Simulation summary

| Crystal | Space group | System | Method | Theoretical energy band gap [eV] | experiment |
|---|---|---|---|---|---|
| Cd4S3Se | P3m1 | -1.5% biaxial strain in the (0001) plane | DFT (PBE) | 0.7 | - |
| trigonal ordered Cd0.25Zn0.75S | #156 | - | GLLB-SC | 3.0 | Cd0.25Zn0.75S (alloy, P63mc): band gap = 3.2 eV (film, optical absorption) |
| Ruddlesden–Popper O7Sr3Ti2 | - | -2.4% uniaxial strain along [110] | LAK | 2.5 | unstrained O7Sr3Ti2 (layered perovskite, I4/mmm): band gap = 3.2 eV |
| RbAgO | P4/nmm | on the lattice of RbKO | PBE0@PBE | 2.2 | - |
| ordered MoS1.5Te0.5 | - | freestanding sheet, +1.5% biaxial strain in its plane | HSE06@PBE | 1.7 | - |
| AgBiSCl2 | Cmcm | - | rev-vdW-DF2 | 1.1 | - |
| trigonal ordered SnS1.5Se0.5 | #156 | - | GW (G0W0 from PBE) | 1.2 | - |
| tetragonal LaMoNaO5 | #129 | - | HSE06@PBE | 4.8 | - |
| hexagonal Co2Hg9K | #191 | -1% uniaxial strain along [1-100] | DFT (PBE) | 0.0 | - |
| cubic O6Pb2SnTi | #225 | - | r²SCAN0 | 5.3 | - |
| trigonal GaInNSb | #156 | -1% biaxial strain in the (0001) plane | LAK | 0.0 | - |
| trigonal CrN5Ta2V2 | #156 | -0.5% uniaxial strain along [0001] | DFT (PBEsol) | 0.0 | - |